- delafossite CuLaO2, +3% uniaxial strain along [11-20], other dimensions held: WC (remark: without LO-TO splitting) highest optical phonon frequency at Γ 623 cm-1; vs experiment: unstrained CuLaO2 (3-layer polytype, R-3m): highest zone-centre phonon 652 cm⁻¹ (powder, Raman)
- NiAgSn (space group I4/mmm): DFT (PBEsol) lowest optical-branch frequency at the BZ center (negative for an imaginary mode) 73.66 cm-1
- GaIn5As2Sb4 (space group C2): r2SCAN+D3(BJ)-ATM+SOC ΔE_f -0.3 eV atom⁻¹
- AlSiS (space group R-3m): rev-vdW-DF2 ΔE_f -0.7 eV atom⁻¹
- W2SiP (space group P4mm): HSE12s density of states N(E) averaged over approximately E_F ± 0.2 eV 0.241 states/eV per atom, average band velocity magnitude at E_F 7.071 10⁵ m/s
- AlCuMg2Se4 (space group I-42m): PET-OMAD-S (machine-learned potential) (remark: without LO-TO splitting) highest optical phonon frequency at Γ 341 cm-1
- ZnBeGe2As4 (space group I-4), +0.5% uniaxial strain along [110]: SevenNet-l3i5+D3(BJ) (machine-learned potential) (remark: without LO-TO splitting) highest optical phonon frequency at Γ 514 cm-1
- LaH2Br (space group R-3m): HSE06+D3 lowest optical-branch frequency at the BZ center (negative for an imaginary mode) 40.53 cm-1
- GaIrZrMg (space group F-43m): evGW0@r2SCAN theoretical E_g^dir 1.424 eV
- Mo2ZrSiC4 (space group P3m1): DFT (PBEsol) ΔE_f 0.1 eV atom⁻¹
- In5AgLa (space group P4/mmm): vdW-DF3-opt1 V/N 25 Å3/atom
- SnSTe (space group P63mc), +1% uniaxial strain along [1-100]: r2SCAN+rVV10 density of states N(E) averaged over approximately E_F ± 0.2 eV 0.188 states/eV per atom